First-principles data

r²SCAN+D3(BJ) run on C₄H₅NO₄S [P1̄, No. 2], biaxially strained by +1.5% in the (001) plane finished: E_strain = 0.307 meV per atom, average in-plane stress (tensile positive) = 0.301 GPa
PET-OMat-S (machine-learned potential) run on CuIr₃Ni₂ [P3m1, No. 156] (remark: without LO-TO splitting) finished: highest-frequency Γ mode without LO–TO splitting = 257 cm^-1
DFT (r2SCAN) run on TiO2(B) [C2/m], +0.5% uniaxial strain along [100] finished: cell volume per atom = 12 Å³/atom [observed: unstrained TiO2 (P42/mnm): volume 10.41 Å³/atom (diffraction)]
TM run on O₁₂Sm₆Ta [R3̄, No. 148] finished: calculated E_gap = 0.0 eV